compound; space group; case; functional; result; expt.
BaSbO₃; C2/m; +2.25% uniaxial strain along [001], other dimensions held; DFT (PBEsol); theoretical VBM–CBM gap 0.58 eV; unstrained BaSbO3 (breathing-distorted cubic perovskite, Fm-3m): smallest direct gap = 2.54 eV (powder, 300 K, diffuse reflectance spectroscopy)
Al₅Ga₂P₇; R3m; -1% uniaxial strain along [11-20]; r2SCAN meta-GGA; "hole conductivity effective mass (directional harmonic mean) 0.373 m0; E_strain 0.945 meV per atom; stress along the uniaxial loading direction (positive for tension) -1.450 GPa"; -